DFT results

1. AuCsO (No. 139): r2SCAN+rVV10 average volume per atom 26 Å^3/atom [expt.: volume 26.54 Å³/atom (diffraction)]
2. Fe2GeO4 (No. 227): PBEsol (remark: doubtful) average DOS within approximately ±0.4 eV of the Fermi level 0.459 states/eV per atom, spin polarization around the Fermi energy -98.91 %
3. Ga2In2PAs3(11-20) surface (No. 160), 8.2-Å-thick slab: LDA ionisation energy 5.2 eV
4. NiNb4Si (No. 124): PBEsol average volume per atom 16 Å^3/atom
5. Nb2TiN3 (No. 63): PET-OMAD-S (machine-learned potential) modulus of rigidity (Hill average) 155.5 GPa, isotropic Young's modulus in the Voigt–Reuss–Hill (VRH) scheme 393.9 GPa, ν_H 0.267, polycrystalline longitudinal sound velocity 8.030 km s⁻¹, aggregate shear-wave velocity V_S 4.530 km s⁻¹, θ_D from the mean sound velocity 694.7 K
6. Ti3WSe5Te2S (No. 156): optB88-vdW (remark: doubtful: it includes the strain energy of another functional's geometry) alloy formation enthalpy from the P3m1 parent compounds WTi3Se5Te3 and WTi3Se5S3 16.98 meV atom⁻¹
7. SnCuO2 (No. 99), two-dimensional (2D) nanosheet, 2-layer slab: r2SCAN (remark: doubtful) electron work function 5.1 eV
8. arsenopyrite (FeAsS), (010) face, 14.0-Å-thick slab: PBEsol (remark: doubtful) ionisation energy 4.8 eV
9. WMoS3Te (P3m1), As substituting for S (site 2 of 3), 1 in 12: PET-OMAD-S (machine-learned potential) (remark: doubtful: it includes the strain energy of another functional's geometry) ΔE_sub 1.3 eV
10. In4Se3(110) surface (No. 58), 9.3-Å-thick slab: LDA average nearest-neighbor distance 2.698 Å, slab thickness between the outermost nuclei 8.893 Å, minimum atomic pair distance r_min 2.597 Å
11. CuScSi (No. 157), point defect Ti_Sc, 1 in every 9 substituted: SevenNet-l3i5 (machine-learned potential) ΔE_sub 0.4 eV
12. wurtzite GaSb(11-20) surface, 8.6-Å-thick slab: HSE06@PBE ionisation energy 5.0 eV [expt.: GaSb (F-43m): ionisation energy 4.91 eV]
13. VTiSi4(110) surface (No. 22), 6.0-Å-thick slab: PBEsol electron work function 4.3 eV
14. Mg3SeTe2 (No. 44): PBEsol cell parameter a 4.436 Å, lattice constant b 13.32 Å, lattice constant c 6.251 Å
15. chalcopyrite AlAgS2(110) surface, 4.0-Å-thick slab: HSE06 theoretical E_g (direct) 4.119 eV [expt.: bulk AlAgS2 (I-42d): band gap 3.13 eV (single crystal, room-temperature gap)]
16. antifluorite Li2Te (Fm-3m), (110) surface, 11.5 Å film: HSE06@PBE ionisation energy 5.6 eV
17. Cr (Im-3m), (001) surface, 9.8 Å film: PBEsol (remark: doubtful) average DOS within approximately ±0.2 eV of the Fermi level 0.620 states/eV per atom, spin polarization around the Fermi energy 23.65 %, largest atomic spin magnetic moment 2.213 μ_B
18. ZrP2(010) surface (No. 62), 5.2-Å-thick slab: LDA electron work function 4.4 eV
19. InAs, film, in (110) orientation,, around 9 Å in thickness: r2SCAN+D4 ionisation energy 5.1 eV
20. PtLaSb (No. 216): r2SCAN average volume per atom 27 Å^3/atom
21. chalcopyrite CdGeAs2(110) surface (No. 122), 16.8-Å-thick slab: r2SCAN electron affinity (EA) 4.4 eV
22. alpha-Al3Y: r2SCAN average DOS within approximately ±0.4 eV of the Fermi level 0.314 states/eV per atom
23. SrH2(111) surface (No. 225), 13.5-Å-thick slab: PBE slab thickness between the outermost nuclei 11.76 Å, minimum atomic pair distance r_min 2.501 Å
24. hexagonal RuZrP(10-10) surface, 11.1-Å-thick slab: PBEsol surface energy γ 2.6 J/m²